According to HSE06@PBE, a two-dimensional crystal of hexagonal AlSe [P6_3mc] (layer count 2) has a calculated direct gap Eg,dir of 3.270 eV.
According to HSE06, the (010) orthorhombic ordered Sn0.5Ge0.25Si0.25 surface [Ama2] (H-passivated thin film, t = 12.1 Å) has a calculated direct gap Eg,dir of 0.650 eV.
At the optB88-vdW level, monoclinic Cd2Hg2ZnS5 [Cm] shows a calculated direct gap Eg,dir of 0.415 eV.
According to HSE06, the (100) tetragonal AuTlS2 surface [P4/mbm] (11.1 Å thick film) has a calculated direct gap Eg,dir of 1.388 eV.
At the r2SCAN+D3(BJ) level, monoclinic Sb6S4Te5 [C2/m] shows a calculated direct gap Eg,dir of 0.523 eV.
In the lab, GeO2 (rutile, P42/mnm) shows a band gap of 4.68 eV (10 K, optical absorption). According to HSE06, alpha-cristobalite GeO2 [P4_12_12] has a calculated direct gap Eg,dir of 5.402 eV.
At the HSE06 level, the (11-20) trigonal NaLiBe2P2 surface [P-3m1] (3.6 Å thick film) shows a calculated direct gap Eg,dir of 2.747 eV.
At the r2SCAN+rVV10 level, orthorhombic ScAlTa2O8 [Cmmm] shows a calculated direct gap Eg,dir of 2.840 eV.
At the AM05 level, the (001) orthorhombic Y2Te3 surface [Fddd] (12.9 Å thick film) shows a calculated direct gap Eg,dir of 1.116 eV.
According to PBEsol, the (001) monoclinic LiPoO2Br surface [P2_1/m] (14.3 Å thick film) has a calculated direct gap Eg,dir of 1.820 eV.
According to rev-vdW-DF2, a two-dimensional crystal of orthorhombic ordered W0.5Mo0.5Te2 [Cmm2] (layer count 3) has a calculated direct gap Eg,dir of 1.061 eV.
At the rVV10 level, a sheet of CdSbI [P21/m] (1 layer) shows a calculated direct gap Eg,dir of 0.257 eV.